HSE run on Nb₂Zn₂Mg₂O₉ (space group P3̄c1, #165) finished: calculated band-gap energy = 4.46 eV
HSE run on Zn₂CdLi₃Sb₃ (space group Imm2, #44) finished: calculated band-gap energy = 1.31 eV
HSE run on Sn₂TeI₂ (space group R3̄m, #166) finished: calculated band-gap energy = 1.24 eV
r²SCAN+rVV10 run on chalcopyrite AlInAs₂ finished: calculated band-gap energy = 1.34 eV
HSE run on HgOHF (space group P2₁2₁2₁, #19) finished: calculated band-gap energy = 2.78 eV
HSE run on Cs₂PoSe₂ (space group Immm, #71) finished: calculated band-gap energy = 1.09 eV
r²SCAN run on AlAuSr (space group P4/nmm, #129) finished: calculated band-gap energy = 0.00 eV
G0W0 with spin-orbit coupling run on BaCdP2O7 (space group P-1) finished: calculated band-gap energy = 6.97 eV
HSE run on As₂O (space group Pmn2₁, #31) finished: calculated band-gap energy = 1.42 eV
r²SCAN run on Mg₂B₃C (space group P6̄m2, #187) finished: calculated band-gap energy = 0.00 eV
HSE run on GaRhNa₂H₆ (space group Fm3̄m, #225) finished: calculated band-gap energy = 0.00 eV
r²SCAN run on Ir₂Tc (space group I4/mmm, #139) finished: calculated band-gap energy = 0.00 eV
r²SCAN run on SnCsIF₂ (space group Cm, #8) finished: calculated band-gap energy = 3.78 eV
DD-r²SCANH with spin-orbit coupling run on α-PbCsI₃ (space group Pm3̄m, #221) finished: calculated band-gap energy = 0.90 eV
r²SCAN+rVV10 run on ScIn2Cl4F (space group P4/mmm) finished: calculated band-gap energy = 2.22 eV
r²SCAN run on ZnBa₂S₃ (space group Pnma, #62) finished: calculated band-gap energy = 2.37 eV [experiment: band gap 3.18 eV (powder, optical absorption spectrum)]
HSE run on AuScO2 (space group R-3m) finished: calculated band-gap energy = 2.91 eV
HSE run on Li2B3N3I2 (space group P321) finished: calculated band-gap energy = 5.10 eV
HSE run on Ba2BiSbO6 (space group R-3) finished: calculated band-gap energy = 2.87 eV
HSE run on SbAsTe3 (space group P-3m1) finished: calculated band-gap energy = 0.50 eV
r²SCAN run on TaLaTeO₆ (space group P321, #150) finished: calculated band-gap energy = 2.29 eV
HSE run on KAgSe (space group P4/nmm) finished: calculated band-gap energy = 1.40 eV
HSE run on SnMg₂GeP₄ (space group I4̄, #82) finished: calculated band-gap energy = 2.27 eV
GGA-PBEsol run on CuSrGe₃ (space group I4mm, #107) finished: calculated band-gap energy = 0.00 eV
HSE run on zavaritskite (BiOF) finished: calculated band-gap energy = 4.53 eV [experiment: band gap 3.4 eV]
HSE run on CsTeSe (space group Cm, #8) finished: calculated band-gap energy = 2.07 eV
r²SCAN run on L12 Rh₃Ta (space group Pm3̄m, #221) finished: calculated band-gap energy = 0.00 eV
HSE run on GeF₂ (space group P2₁2₁2₁, #19) finished: calculated band-gap energy = 5.30 eV
optB86b-vdW run on Bi₂ICl (space group Cm, #8) finished: calculated band-gap energy = 0.34 eV
GGA-PBEsol run on Zn₃Sr₂ (space group Immm, #71) finished: calculated band-gap energy = 0.00 eV
r²SCAN run on SrPtAl (space group Pnma) finished: calculated band-gap energy = 0.00 eV
r²SCAN run on MoAlP (space group I4mm) finished: calculated band-gap energy = 0.00 eV